Task: estimate the DFT (PBEsol) result for Mn3BN3 (P4/mmm) (remark: doubtful).
Answer: formation energy per atom -0.16 eV per atom

Q: What does DFT (PBEsol) give for titanium orthosilicate (TiSiO4) (P2)?
A: The lowest optical phonon frequency at Γ (imaginary shown as negative) is 29.96 1/cm.

Task: estimate the rev-vdW-DF2 result for ZrSiC2 (P3m1) (remark: doubtful: the gap is so narrow that the bands may be inverted).
Answer: directional harmonic mean hole mass ⟨1/m_h*⟩⁻¹ 0.223 m_e

Task: estimate the GFN1-xTB (tight binding) result for ordered Si0.5Ge0.5 (P-3m1).
Answer: lowest optical phonon frequency at Γ (imaginary shown as negative) 51.16 1/cm

Task: estimate the DFT (r2SCAN) result for ordered In0.75Ga0.25Te0.25Se0.75 (P3m1).
Answer: directional harmonic mean hole mass ⟨1/m_h*⟩⁻¹ 0.190 m_e

Task: estimate the rev-vdW-DF2 result for TeI2 (P42/mnm).
Answer: average volume per atom 47.2 Å3/atom

Task: estimate the GLLB-SC result for BeZnSeTe (P3m1) (biaxial ε_∥ = +1.5%, (0001) plane).
Answer: directional harmonic mean hole mass ⟨1/m_h*⟩⁻¹ 0.328 m_e

Q: What does PET-OMat-S (machine-learned potential) give for Mn6InSn (P-6m2) (remark: not the ground state; without LO-TO splitting)?
A: The highest phonon wavenumber at q = 0 (without LO–TO splitting) is 258 1/cm.

Task: estimate the PW91 result for Ti2Ag (I4/mmm).
Answer: theoretical band gap 0.00 eV

Q: What does GLLB-SC give for a freestanding sheet of SnPtS4?
A: The directional harmonic mean hole mass ⟨1/m_h*⟩⁻¹ is 0.524 m_e.

Q: What does PET-OMat-S (machine-learned potential) give for NiAs-type chromium antimonide (P63/mmc) (uniaxial strain ε = +2% along [11-20])?
A: The total energy per atom referenced to zero strain is 2.051 meV per atom and the uniaxial tensile stress (negative in compression) is 1.629 GPa.

Task: estimate the PBE+rVV10L result for a freestanding sheet of MoSnS2Te2.
Answer: DOS near E_F (about ±0.2 eV) 0.423 states/eV per atom

Q: What does PBE+U give for CrSnNbO6 (R3)?
A: The total magnetic moment per atom is 0.11 Bohr magnetons per atom.

Q: What does PBE+D3(BJ) give for NbWS3Te (P3m1)?
A: The average volume per atom is 19.5 Å3/atom.

Task: estimate the DFT (PBEsol) result for ordered AlAs0.4Sb0.6 (I-4m2) (biaxial ε_∥ = +1.5%, (001) plane).
Answer: cell parameter a 4.292 Å, length of lattice vector c 29.34 Å, volumetric mass density 3.994 g/cm3, mean nearest-neighbour (NN) spacing 2.576 Å, shortest center-to-vertex distance in the Sb coordination polyhedron 2.651 Å and first-shell Sb bond distance (max.) 2.654 Å

Q: What does revTPSS give for FeCo2CSn (P4/mmm)?
A: The theoretical band gap is 0.00 eV.

Task: estimate the DFT (PBE) result for Y3CoB7 (Cmcm).
Answer: formation energy per atom -0.57 eV per atom

Q: What does DFT (PBEsol) give for Ga4Al2P5As (Pmm2) (uniaxial strain ε = -1.5% along [010])?
A: The first-shell Ga bond distance (max.) is 2.414 Å and the mean transverse strain ε_trans is 0.360 %.

Task: estimate the PET-OMAD-S (machine-learned potential) result for YSc2AlN4 (I4/mmm).
Answer: average volume per atom 11.4 Å3/atom

As measured, unstrained Tl4PbTe3 (tetragonal, I4/mcm) has a band gap of 0.19 eV (single crystal, ellipsometry / UV-vis diffuse reflectance).
Task: estimate the DFT (PBEsol) result for Tl4PbTe3 (I4/mcm) (biaxial ε_∥ = +2.25%, (001) plane) (remark: doubtful: the gap is so narrow that the bands may be crossed or inverted).
Answer: theoretical lowest direct bandgap 0.126 eV

In the lab, IrSn4 (I41/acd) shows a volume of 22.66 Å³/atom (diffraction).
Task: estimate the DFT (PBEsol) result for PtSn4-type IrSn4.
Answer: average volume per atom 22.7 Å3/atom

Task: estimate the DFT (PBEsol) result for HfSi3C4 (P3m1).
Answer: theoretical lowest direct bandgap 1.256 eV

Task: estimate the GFN1-xTB (tight binding) result for ZrGeSi4N8 (Pm) (biaxial ε_∥ = -3.6%, (001) plane) (remark: doubtful).
Answer: average electron effective mass 3.46 m_e

Q: What does rev-vdW-DF2 give for Zn2AgAl (F-43m)?
A: The DOS near E_F (about ±0.2 eV) is 0.380 states/eV per atom and the average Fermi velocity is 12.57 10⁵ m/s.